Simulation summary

r²SCAN+rVV10 gives ordered K0.5Na0.5BiTiO4 (space group No. 4) a me* of 1.18 m_e.
r²SCAN gives InBrF2 (space group No. 136) an E_f of -2.2 eV atom⁻¹.
r²SCAN predicts that Hf3NbC3N (space group Pm-3m) has an average volume per atom of 12 Å^3/atom.
Experiment gives TlGaTe2 (I4/mcm) a volume of 30.48 Å³/atom (diffraction). r²SCAN+rVV10 predicts that TlGaTe2 (space group I-42d) has an average volume per atom of 33 Å^3/atom.
r²SCAN gives a (1-10)-oriented surface of Sn7Nb12O44 (space group No. 2) a γ_surf of 1.1 J/m^2.
HSE gives SnO(SO4) (space group C2/c) a theoretical band gap of 4.9 eV.
r²SCAN gives Li8TlPb2BiO12 (space group No. 3) a decomposition energy (negative if stable) of 10 meV per atom.
r²SCAN gives the (010) surface of Mn2Co3Si (space group Cmmm) an oxygen adsorption energy calculated with the r²SCAN functional of -0.87 eV.
r²SCAN+rVV10 gives a (201)-oriented surface of Zn3In3As4Te2 (space group No. 115) a γ_surf of 0.7 J/m^2.
r²SCAN predicts that a (210)-oriented surface of Li3Y7Ge2S8 (space group No. 1) has a γ_surf of 0.6 J/m^2.
a learned potential, on slabs that it relaxed and DFT didn't gives Sr4Sb6O19 (space group No. 197) a mean surface energy γ of the equilibrium morphology (slabs relaxed by ML force field, not by DFT) of 1.50 J/m^2, a fractional contribution of the dominant facet family to the Wulff surface area, using MLFF-relaxed rather than DFT-relaxed slabs of 46 %, a Wulff shape flatness (MLIP-relaxed slabs, no DFT relaxation) of 1, an equilibrium morphology elongation (slabs optimised with an ML potential, not with DFT) of 1 and a Wulff shape sphericity (MLIP-relaxed slabs, no DFT relaxation) of 0.97.
r²SCAN+U predicts that manganese monouranate (MnUO4) (space group No. 65) has a shear modulus of 55 GPa and an E of 145 GPa.
r²SCAN gives PrZr2Ir2 (space group I4/mmm) a surface energy for the energetically favored orientation and termination of 0.92 J/m^2, a WF of the most easily formed facet in its most stable termination of 2.67 eV and a top-view Ir coverage of the most stable facet of 39 %.
r²SCAN predicts that Cu2ZnMo2O8 (space group No. 14) has an average volume per atom of 14 Å^3/atom.
r²SCAN gives a neutral nitrogen vacancy in Cr5N6 (space group No. 193) (N-rich conditions) a formation energy of 1.4 eV.
r²SCAN+rVV10 gives Na3TaP2 (space group No. 72) a crystallographic density Dx of 3.86 g cm⁻³, a decomposition energy (negative if stable) of 155 meV per atom and an energy of cohesion of 3.64 eV atom⁻¹.
r²SCAN gives a (11-20)-oriented surface of ZrPb2 (space group No. 180) (remark: perhaps lowered by a distortion) a γ_surf of 0.9 J/m^2.
r²SCAN gives Na2MgSnSi4O12 (space group C2) a shear modulus of 68 GPa and an E of 169 GPa.
r²SCAN predicts that VReSi4 (space group No. 12) has an average volume per atom of 13 Å^3/atom.
r²SCAN predicts that LaBi12Sc11O36 (space group No. 1) has an E_f of -2.5 eV atom⁻¹.
HSE gives BiV3O9 (space group No. 20) a theoretical band gap of 4.0 eV.
HSE gives ε-zinc(II) hydroxide a theoretical band gap of 5.0 eV.
r²SCAN predicts that BaSrHfNbO6 (space group No. 216) (remark: the magnetic order is undecided) has a max. atomic moment of 0.15 Bohr magnetons, a saturation magnetic polarisation Js of 0.03 T, a spin polarization ratio at the Fermi energy (absolute value) of 11 % and a ferromagnetic stabilization energy relative to the lowest competing magnetic order of 2 meV per magnetic atom.
vdW-DF-cx gives Bi26ThTe11Se8S3 (space group No. 146) an average volume per atom of 32 Å^3/atom.